Calculated properties

compound & symmetry & case & method & remark & result & lab value \\
\hline
Sr3MgGa8(SeO3)16 & P1 & - & HSE06 & - & net magnetic moment μ 0.00 μB/atom & - \\
CaCo2Si3 & I4/mmm & - & r2SCAN & - & V/N 15.0 A^3/atom & - \\
Zn3SeS2 & P3m1 & - & r²SCAN+rVV10 & - & modulus of elasticity in shear 33 GPa; elastic modulus 87 GPa & - \\
HfPtSi & Pnma & (2 1 0) face & r2SCAN & - & electron work function 4.42 eV & - \\
Ba2ZrO4 & Pbam & - & r2SCAN & - & modulus of elasticity in shear 44 GPa; elastic modulus 116 GPa & - \\
FeAl & P4/mmm & - & r2SCAN & - & bulk modulus B 141 GPa & FeAl (Pm-3m): bulk modulus = 138 GPa (298 K, isothermal) \\
RbBa2Cr2F11 & I4/mmm & - & r²SCAN+U & - & V/N 16.8 A^3/atom & - \\
Y15FeO16(O2)8 & Cm & - & r2SCAN & - & V/N 12.7 A^3/atom & - \\
TiAg3 & P4/nmm & - & r2SCAN & - & modulus of elasticity in shear 36 GPa; elastic modulus 97 GPa & - \\
NiCrO4 & Cmcm & point defect V_O (q = 0) & r2SCAN & - & net moment change per monovacancy (ΔM_vac) 2 μ_B & - \\
tetragonal BaO2 & - & (0 0 1) face & the study of adsorption in HSE06+D4 (starting from r²SCAN's structures) & - & adsorption energy of fluorine from HSE06 with the D4 dispersion correction 0.689 eV & - \\
delta-AuSn & - & - & r²SCAN+rVV10 & - & V/N 22.6 A^3/atom & volume = 22.35 Å³/atom (diffraction) \\
CsK4Bi4 & C2/m & (1 0 1) face & r²SCAN+rVV10 & - & γ_surf 0.30 J m-2 & - \\
SrHgGe & P6_3mc & - & r2SCAN & - & V/N 27.1 A^3/atom & - \\
NdAuGa3 & I4mm & (1 0 0) face & r2SCAN & - & γ_surf 1.02 J m-2 & - \\
Lu2Cu2O5 & Pna21 & (101) surface & r2SCAN & may be polar & γ_surf 1.28 J m-2 & - \\
trigonal GeSb4Te7 & - & point defect Al_i & the study of a defect (r²SCAN+rVV10, against HSE06's band edges) & - & mid-gap defect formation energy in the most favourable chemical-potential limit 1.81 eV; formation energy of the interstitial with the Fermi level at midgap, referenced to the pure element 0.71 eV & - \\
α-MgAgSb & - & point defect V_Mg (q = 0), Mg-rich limit & r²SCAN+rVV10 & - & E_form 1.11 eV & - \\
CuZn2AlSe4 & I-42m & - & r²SCAN+rVV10 & - & elongation of the equilibrium crystal shape 1.05; flatness of the crystal's equilibrium form 1; relative area of the most exposed facet family in the Wulff construction 48 %; area-weighted mean surface energy from the Wulff construction 0.63 J m-2; formation energy of a 5 nm nanoparticle -0.673 eV per atom; Wulff shape sphericity Ψ 0.933 & - \\
NaCo2Al9 & P6/mmm & - & r2SCAN & - & density 3.12 g cm⁻³; E_hull (compound itself excluded from the hull) -15 meV/atom; cohesive energy of the solid 3.85 eV per atom; DOS at E_F 0.20 per eV per atom & - \\
Ni2PtSi4 & C2/m & (1 1 -1) face, spin-unpolarized & r2SCAN & - & γ_surf 1.50 J m-2 & - \\
Sc2S3 & Fddd & - & r²SCAN+rVV10 & - & density 2.94 g cm⁻³; cohesive energy of the solid 5.75 eV per atom & density = 2.91 g/cm³ (orthorhombic, 298 K), cohesive energy = 5.71 eV per atom (heats of formation) \\
ternary skutterudite Rh2Ge3S3 & R-3 & - & r2SCAN & - & V/N 18.0 A^3/atom & - \\
Sr2MgAg2 & P4/mbm & - & r2SCAN & - & ΔH_f -0.23 eV per atom & - \\